DFT results

HSE06+D3(BJ) gives CdI2-type hafnium disulfide a calculated widest DOS gap near the Fermi level E_F of 1.642 eV and a calculated highest occupied to lowest unoccupied eigenvalue gap of 1.642 eV. Measurements on HfS2 (P-3m1) find a band gap of 1.96 eV (n-type). DFT-PBEsol gives a neutral vacant Cl site (Va_Cl) (site 1 of 2) in K5Cl4I (C2/m) (30-atom supercell) a calculated widest DOS gap near the Fermi level E_F of 2.507 eV and a calculated highest occupied to lowest unoccupied eigenvalue gap of 0.132 eV. TPSS gives Ti on the Cr site (Ti_Cr) in sodium chromium selenide NaCrSe2 (R-3m) (1 in every 7 substituted) a calculated widest DOS gap near the Fermi level E_F of 0.848 eV and a calculated highest occupied to lowest unoccupied eigenvalue gap of 0.000 eV. DFT-PBEsol predicts that Ir on the Pt site (Ir_Pt) in zirconium platinum germanide ZrPtGe (F-43m) (1 in every 8 substituted) has a calculated widest DOS gap near the Fermi level E_F of 1.261 eV and a calculated highest occupied to lowest unoccupied eigenvalue gap of 0.000 eV. DFT-PBEsol predicts that a neutral vacant Al site (Va_Al) in copper gallium aluminum oxide Cu2GaAlO4 (C2/m) (+2.4% biaxial strain in the (10-10) plane, 32-atom supercell) has a calculated widest DOS gap near the Fermi level E_F of 0.763 eV and a calculated highest occupied to lowest unoccupied eigenvalue gap of 0.000 eV. Measurements on undoped CuAl0.5Ga0.5O2 (alloy, R-3m) find a band gap of 2.84 eV (optical absorption). DFT (r2SCAN) predicts that GeSi2 (C2/m) has a calculated widest DOS gap near the Fermi level E_F of 0.773 eV and a calculated highest occupied to lowest unoccupied eigenvalue gap of 0.773 eV. DFT-PBE gives Sc on the Ti site (Sc_Ti) in TiSiC2 (P6_3mc) (1 in every 8 substituted) a calculated widest DOS gap near the Fermi level E_F of 1.097 eV and a calculated highest occupied to lowest unoccupied eigenvalue gap of 0.000 eV. DFT (LDA) gives orthorhombic lanthanum tantalate a calculated widest DOS gap near the Fermi level E_F of 3.275 eV and a calculated highest occupied to lowest unoccupied eigenvalue gap of 3.275 eV. DFT-PBE predicts that Be on the Al site (Be_Al) (site 2 of 2) in gallium aluminum arsenide GaAlAs2 (R3m) (1 in every 8 substituted) has a calculated widest DOS gap near the Fermi level E_F of 0.810 eV and a calculated highest occupied to lowest unoccupied eigenvalue gap of 0.000 eV. PBE0 predicts that Ga4Se3S (P3m1) has a calculated widest DOS gap near the Fermi level E_F of 2.537 eV and a calculated highest occupied to lowest unoccupied eigenvalue gap of 2.537 eV. GFN1-xTB (tight binding) gives a neutral S interstitial in 2H-MoS2 (P63/mmc) (24-atom cell) (remark: doubtful: the cells may differ in a second way, such as a distortion that only some of them made, so their differences needn't come from the stated change) a calculated widest DOS gap near the Fermi level E_F of 0.696 eV and a calculated highest occupied to lowest unoccupied eigenvalue gap of 0.696 eV. hybrid DFT (HSE06) predicts that the indium gallium aluminum phosphide In3Ga2AlP6 (P3m1) has a calculated widest DOS gap near the Fermi level E_F of 1.629 eV and a calculated highest occupied to lowest unoccupied eigenvalue gap of 1.629 eV. DFT (r2SCAN) predicts that a neutral vacant Al site (Va_Al) in copper gallium aluminum selenide Cu2GaAlSe4 (I-4) (40-atom supercell) has a calculated widest DOS gap near the Fermi level E_F of 1.123 eV and a calculated highest occupied to lowest unoccupied eigenvalue gap of 0.000 eV. Experimentally, undoped CuAl0.5Ga0.5Se2 (alloy) has a band gap of 2.21 eV (single crystal, 10 K, from A exciton series, wavelength-modulated reflectivity). DFT-PBE gives Ga on the Sn site (Ga_Sn) in inverse spinel magnesium orthostannate (Imma) (1 in every 4 substituted) a calculated widest DOS gap near the Fermi level E_F of 2.626 eV and a calculated highest occupied to lowest unoccupied eigenvalue gap of 0.000 eV. DFT-PBE predicts that C (Fd-3m) has a calculated widest DOS gap near the Fermi level E_F of 4.127 eV and a calculated highest occupied to lowest unoccupied eigenvalue gap of 4.127 eV. Experiment gives it a band gap of 5.5 eV (diamond, bulk). DFT-PBE gives B on the Si site (B_Si) (site 2 of 4) in GeSi4C5 (R3m) (1 in every 16 substituted) a calculated widest DOS gap near the Fermi level E_F of 1.931 eV and a calculated highest occupied to lowest unoccupied eigenvalue gap of 0.000 eV. DFT (r2SCAN) gives the yttrium lutetium tantalum oxide YLuTa2O8 (C2) a calculated widest DOS gap near the Fermi level E_F of 4.572 eV and a calculated highest occupied to lowest unoccupied eigenvalue gap of 4.572 eV. HSE06@PBE gives beta-sodium disulfide ((0001) biaxial strain, ε_∥ = +1%) a calculated widest DOS gap near the Fermi level E_F of 2.392 eV and a calculated highest occupied to lowest unoccupied eigenvalue gap of 2.392 eV. hybrid DFT (HSE06) predicts that As on the S site (As_S) (next to 1 Cd and 3 Zn) in cadmium zinc sulfide CdZn2S3 (P3m1) (3.7% As doping) has a calculated widest DOS gap near the Fermi level E_F of 1.619 eV, a calculated highest occupied to lowest unoccupied eigenvalue gap of 0.574 eV, a net μ_spin per cell of 1 Bohr magnetons and a maximum local spin moment of 0.269 Bohr magnetons. hybrid DFT (HSE06) predicts that cubic perovskite cesium cadmium fluoride (Pm-3m) has a calculated widest DOS gap near the Fermi level E_F of 5.298 eV and a calculated highest occupied to lowest unoccupied eigenvalue gap of 5.298 eV. HSE06@PBE gives a neutral Si-on-Ge antisite (Si_Ge) (site 6 of 6) in SnSi5Ge6 (Pm) (24-atom supercell) a calculated widest DOS gap near the Fermi level E_F of 0.849 eV and a calculated highest occupied to lowest unoccupied eigenvalue gap of 0.849 eV. DFT-PBEsol predicts that a neutral vacant S site (Va_S) (site 2 of 6) in cadmium mercury sulfide Cd2HgS3 (P3m1) (36-atom supercell) has a calculated widest DOS gap near the Fermi level E_F of 0.847 eV and a calculated highest occupied to lowest unoccupied eigenvalue gap of 0.847 eV. PBE+D3 predicts that Ge3N4 (I-43d) has a calculated widest DOS gap near the Fermi level E_F of 1.622 eV and a calculated highest occupied to lowest unoccupied eigenvalue gap of 1.622 eV. DFT-PBE predicts that 6H-SiC (P63mc) has a calculated widest DOS gap near the Fermi level E_F of 2.013 eV and a calculated highest occupied to lowest unoccupied eigenvalue gap of 2.013 eV. When it is measured, the band gap is 2.86 eV (α (mainly 6H), 298 K).